BGa₂P₃ (space group P3m1), (11-20)-oriented surface, 7.3 Å film by HISS → VBM depth below vacuum 6.10 eV
AsSe₂ (space group C2/m), atomically thin sheet, 5 layers by vdW-DF2 → electron effective mass m* 0.20 m_0
LuAuAl (space group P31m), Y substituting for Lu, 1 in 9 by LDA (remark: doubtful: it includes the strain energy of another functional's geometry) → substitution energy E_sub -0.10 eV
wolframite-type MgMoO₄, substitutional Sn impurity at the Mg site, 1 in 4 by DD-RSH-CAM → calculated widest gap in the density of states around EF 3.677 eV [lab value: undoped MgMoO4 (C2/m): band gap 4.97 eV (single crystal, optical absorption edge)]
copper iron antimonide (CuFeSb) (space group R-3m), substitutional Mo impurity at the Fe site, 1 in 8 by LDA → near-Fermi-level density of states (DOS, window half-width ≈ 0.4 eV) 0.789 states/eV per atom, spin polarization near the Fermi level -27.82 %, total spin magnetic moment of the cell 11.71 μ_B, largest on-site spin moment 1.769 μ_B
silver bismuth sulfide (AgBi₃S₅) (space group C2/m), substitutional Sb impurity at the Bi site (site 1 of 3), 1 in 18 by HSE06 (remark: doubtful: it includes the strain energy of another functional's geometry) → substitution energy E_sub 0.36 eV
intermetallic ScTaRuIr (space group F-43m) by AM05 → near-Fermi-level density of states (DOS, window half-width ≈ 0.4 eV) 0.837 states/eV per atom
indium gallium phosphide (In₃GaP₄) (space group Pm-3m) by PBEsol → formation energy from the elements -0.01 eV/atom
potassium niobium arsenide (K₇NbAs₄) (space group Pmn2₁), substitutional Sr impurity at the K site (3-fold site), 1 in 14 by r²SCAN → total spin magnetic moment of the cell 1 μ_B, largest on-site spin moment 0.167 μ_B
Mg8YZn4 (space group I4/mmm), Cu substituting for Mg (14-fold site), 1 in 32 by HSE06 (remark: doubtful) → substitution energy E_sub 0.26 eV
intermetallic Sc₃Ir₂Zn (space group P4/mmm) by r²SCAN → unit cell dimension a 3.204 Å, length of lattice vector c 10.03 Å, volumetric mass density 9.428 g/cc, mean NN distance 2.792 Å, separation of the closest pair of atoms 2.769 Å
MoSe₄Te₄W₃ (space group P-6m2), neutral Mo on the W site (next to 3 Se and 3 Te), 48-atom cell, from the pure elements by mBEEF (remark: doubtful: it includes the strain energy of another functional's geometry) → energy of formation -0.58 eV